HSE06 hybrid DFT gives Ba2Ca2Zn2AsPBi2 [Cm] (at 1.5 GPa) a longest Bi–neighbour distance in the first coordination sphere of 2.760 Å and a volume change of -3.340 %. rev-vdW-DF2 gives W3MoSe2Te6 [P3m1] a formation energy of -0.21 eV atom⁻¹. r2SCAN meta-GGA predicts that FePt2Ni [P4/mmm, no. 123] (+6.75% shear strain between [110] and [001]) has a net spin moment of 1.28 Bohr magnetons per atom. HSE12s predicts that MgV2O4 [Cmcm] (spins alternating (010) planes) has a largest on-site spin moment of 1.633 μB. Measurements on MgV2O4 (tetragonally distorted spinel, I-4m2) find an ordered moment of 0.47 μB (for V, neutron diffraction). MACE-MPA-0 (machine-learned potential) predicts that WPt6Sn [P4/mmm, no. 123] has a formation energy of -0.27 eV atom⁻¹. PET-OMat-S (machine-learned potential) gives MgRePd6 [I4mm] a GH of 66.38 GPa, an E_VRH of 174.6 GPa, an elastic constant C11 of 220.3 GPa, an elastic constant C12 of 127.1 GPa, an elastic constant C13 of 128.5 GPa and an elastic constant C33 of 205.9 GPa. r2SCAN meta-GGA gives MnCoN2 [I-42d] a mass density of 6.246 g/cm³, a mean nearest-neighbor separation of 1.817 Å, a lattice parameter a of 4.218 Å, a length of lattice vector c of 8.479 Å and an average of the 4 shortest interatomic distances from the Co site of 1.857 Å. HSE06 hybrid DFT predicts that SrPdPb3 [I4mm, no. 107] (on the lattice of SrPdSn3) has a B0 of 83 GPa. revPBE0 gives TiMnRhGe [F-43m, no. 216] a calculated minimum direct band gap of 2.231 eV. MACE-MPA-0 (machine-learned potential) gives Sc3HfCd4 [P4/mmm, no. 123] (on the lattice of Sc3HfZn4) an elastic constant C44 of 108.6 GPa and a VRH Poisson's ratio of 0.376. HSE06 hybrid DFT predicts that Pt5CuP [P4/mmm, no. 123] (+1.5% biaxial strain in the (001) plane, other dimensions held) has a density of electronic states g(E) within roughly 0.2 eV on either side of the Fermi level of 0.536 states/eV per atom. HSE06 hybrid DFT predicts that Sr2SbI [R-3m, no. 166] has a calculated band gap of 1.85 eV. HSE06 hybrid DFT predicts that V2Nb2O7 [C2/m, no. 12] has a calculated band gap of 1.04 eV. r2SCAN meta-GGA predicts that Pd3In2Sn3 [R-3m, no. 166] has a formation energy of -0.14 eV atom⁻¹. r2SCAN meta-GGA gives SrVF6 [R-3m, no. 166] a largest on-site spin moment of 0.962 μB. HSE06 hybrid DFT predicts that Pt5SnSb [P4/mmm, no. 123] (at 6 GPa) has a calculated band gap of 0.00 eV.